cubic HfSnO3, P = 3 GPa / PBE / volume per atom 13.8 A^3/atom
SiTeO4 (space group Cmmm) / PBEsol / volume per atom 11.0 A^3/atom
Sn8AuNi (space group C222, orthorhombic), +3% uniaxial strain parallel to [001] / PET-OMAD-S (machine-learned potential) / volume per atom 23.8 A^3/atom
ordered In0.5Ga0.5Se (space group P-3m1, trigonal) / PBEsol+D3 / volume per atom 25.9 A^3/atom
SnSi5 (space group P21/m), +1% biaxial strain in the (001) plane / LDA / volume per atom 22.2 A^3/atom
rhombohedral antimony, -1% uniaxial strain parallel to [11-20] / PET-OMAD-S (machine-learned potential) / volume per atom 29.7 A^3/atom [measured: unstrained Sb (R-3m): volume 29.96 Å³/atom (4 K, diffraction)]
In6Ga2Te7S (space group Amm2), at 1 GPa / LDA / volume per atom 27.0 A^3/atom
CoRh (space group R-3m, rhombohedral), ε_biax = +3.6% in the (11-20) plane / PW91 / volume per atom 13.4 A^3/atom
ordered Hf0.25Ti0.75Si2 (space group C222, orthorhombic), ε_biax = -1% in the (001) plane / PBEsol / volume per atom 14.1 A^3/atom
Ni3Sb (space group P63/mmc, hexagonal) / r2SCAN / volume per atom 12.6 A^3/atom [measured: Ni3Sb (Pmmn): volume 13.02 Å³/atom (diffraction)]
wurtzite zinc sulfide, -3% uniaxial strain parallel to [11-20] / Stillinger-Weber (force field) / volume per atom 19.6 A^3/atom [measured: unstrained ZnS (P63mc): volume 19.81 Å³/atom (diffraction)]
ordered Sn0.375Ge0.625 (space group Pm, monoclinic) / GFN1-xTB (tight binding) / volume per atom 27.2 A^3/atom
BaPbO3 (space group Imma), started as Imma / vdW-DF / volume per atom 17.5 A^3/atom [measured: volume 15.44 Å³/atom (diffraction)]
L12 Pt3Y (space group Pm-3m, cubic) / PBE / volume per atom 17.5 A^3/atom [measured: volume 16.84 Å³/atom (diffraction)]
MnRbSb (space group P4/nmm, tetragonal), ε_biax = +1.5% in the (001) plane / PBEsol / volume per atom 30.1 A^3/atom [measured: unstrained MnRbSb (P4/nmm): volume 31.60 Å³/atom (diffraction)]
Fe4Li3SbO8 (space group C2/m, monoclinic) / PBE+U / volume per atom 10.4 A^3/atom
SnHfSr2O6 (space group I4/m, tetragonal) / SevenNet-l3i5 (machine-learned potential) / volume per atom 13.8 A^3/atom
MoTiSSe3 (space group P3m1), at 3 GPa / rev-vdW-DF2 / volume per atom 18.9 A^3/atom
rock-salt lithium chloride / CHGNet 0.3.0+D3(BJ) (machine-learned potential) / volume per atom 16.0 A^3/atom [measured: volume 17.00 Å³/atom (diffraction)]
B3NPAs (space group P3m1, trigonal) / r2SCAN / volume per atom 10.5 A^3/atom
Mg2ZnO3 (space group P-3m1) / r²SCAN+D4 / volume per atom 9.4 A^3/atom
CuLi2Cl3 (space group P-3m1, trigonal) / PBEsol / volume per atom 16.2 A^3/atom
InAlP2 (space group P3m1), +2% uniaxial strain along [1-100] / GFN1-xTB (tight binding) / volume per atom 24.2 A^3/atom
Ni3Zr3Sb4 (space group I-43d, cubic), P = 7.5 GPa / r2SCAN / volume per atom 17.8 A^3/atom [measured: Ni3Zr3Sb4 (I-43d) at ambient pressure: volume 18.60 Å³/atom (295 K, diffraction)]